Computed values

PBE0@PBE gives CdZn2S3 in P63mc a computed band gap of 3.35 eV.
LAK gives Ta2Mo2CN3 in P4/mmm (at 8 GPa) a computed band gap of 0.00 eV.
As measured, InAs0.50Sb0.50 (alloy, zinc blende, F-43m) has a band gap of 0.11 eV (film, 5 K, magneto-infrared transmission). PBE gives In2SbAs in P-4m2 (+1.5% uniaxial strain along [001]) a computed band gap of 0.00 eV.
Experiment gives Cr2O3 (eskolaite, R-3c) at ambient pressure a band gap of 3.5 eV. PBEsol gives Cr2O3 (chromium sesquioxide) in No. 167 (P = 10 GPa) a computed band gap of 1.40 eV.
PBEsol gives Pd4Co2Si3 in No. 38 (spin-paired calculation) a computed band gap of 0.00 eV.
Measurements on unstrained SrSb2O6 (P-31m) find a band gap of 5.0 eV (powder, optical). HSE06@PBE predicts that PbSb2O6-type strontium metaantimonate in No. 162 (-2% strain applied along the [0001] axis) has a computed band gap of 4.65 eV.
PBEsol predicts that InCu3O2 in No. 166 (biaxial ε_∥ = -0.8%, (0001) plane) has a computed band gap of 0.00 eV.
HSE06 predicts that Mg2SnSiO6 in No. 146 (in the unit cell of Mg2GeSiO6) has a computed band gap of 5.73 eV.
PBE+D3(BJ) predicts that Nb2W2S7Se in P3m1 has a computed band gap of 0.00 eV.
In the lab, Mg0.25Zn0.75O (alloy, wurtzite, P63mc) shows a band gap of 3.8 eV (film, 300 K, optical absorption). HSE06@PBE gives MgZn3O4 in Cc (-2% biaxial strain in the (001) plane) a computed band gap of 3.16 eV.
r2SCAN gives B3PAs2 in No. 44 (biaxial ε_∥ = +2.4%, (100) plane) a computed band gap of 1.14 eV.
rev-vdW-DF2 gives ZnPbO2 in No. 99 (-1% strain applied along the [100] axis) a computed band gap of 1.58 eV.
In the lab, unstrained AlN (zinc blende, F-43m) shows a band gap of 5.34 eV (indirect). GW (G0W0@PBE) predicts that AlN (aluminium nitride) in No. 216 (+0.75% strain applied along the [111] axis) has a computed band gap of 4.68 eV.
HSE06 predicts that HfWO4 in No. 4 (shear strain of +4.5% between the [100] and [010] directions) (remark: doubtful: the step to a band edge, which was taken from another method's bands, may not hold here) has a computed band gap of 0.29 eV.
PBE predicts that Mg6LaPt in Amm2 (at 1.5 GPa) has a computed band gap of 0.00 eV.
Experimentally, WMoS2Se2 (alloy, P63/mmc) has an optical gap of 1.74 eV (nanostructure, UV-Vis absorbance). LDA predicts that WMoS2Se2 in Cm (+3.6% uniaxial strain along [001]) has a computed band gap of 0.67 eV.
In the lab, HgTe (phase not stated) at ambient pressure shows a band gap of 0.0 eV (zero-gap material). HSE06 predicts that cinnabar mercury(II) telluride (P = 1 GPa) has a computed band gap of 0.79 eV.
When GaAlO3 (alloy, R-3c) is measured, the band gap is 6.45 eV (film, XPS energy-loss onset). PBE gives GaAlO3 in No. 155 a computed band gap of 3.73 eV.
HSE06 predicts that Sn2Ge7Si3 in P3m1 has a computed band gap of 0.00 eV.
PBEsol predicts that ordered W0.75Mo0.25Si2 in No. 12 (ε = +1.5% along [010], all other strain components zero) has a computed band gap of 0.00 eV.
PBEsol gives Sn2GeSiO8 in No. 65 (biaxial ε_∥ = +1.5%, (001) plane) a computed band gap of 0.89 eV.
GW (G0W0@PBE) gives ordered AlAs0.25P0.75 in No. 215 (in the unit cell of Ga4AsP3) a computed band gap of 1.94 eV.
HSE06 predicts that Sr2InVO6 in No. 123 has a computed band gap of 0.00 eV.
When unstrained ZrSSe (alloy, P-3m1) is measured, the band gap is 1.32 eV (optical absorption). HSE06 predicts that ZrSSe in No. 156 (+1.2% strain applied along the [11-20] axis) has a computed band gap of 1.11 eV.
PBE predicts that Pd2NiSi6 in No. 164 has a computed band gap of 0.00 eV.
LDA gives LiBiTi2O6 in P4/mmm (on the lattice of LiBiSn2O6) a computed band gap of 1.57 eV.
GLLB-SC predicts that InAlSn2O6 in No. 146 (biaxial ε_∥ = +1%, (0001) plane) has a computed band gap of 2.27 eV.
r2SCAN gives Pt5B in No. 139 a computed band gap of 0.00 eV.
GW (G0W0@PBEsol) gives tetragonal lead(II) titanate in No. 99 a computed band gap of 3.44 eV.
GW (G0W0@PBE) gives W2S3Se in P3m1 (at 4.5 GPa) a computed band gap of 0.98 eV.
Experiment gives unstrained GaAs0.5Sb0.5 (alloy, F-43m) a band gap of 0.81 eV. r2SCAN predicts that CuAu-ordered GaAs0.5Sb0.5 (biaxially strained by +2.4% in the (001) plane, cell otherwise fixed) has a computed band gap of 0.00 eV.
PBE0@PBE predicts that Zn3SiO5 in No. 129 (biaxial ε_∥ = -1%, (001) plane) has a computed band gap of 4.25 eV.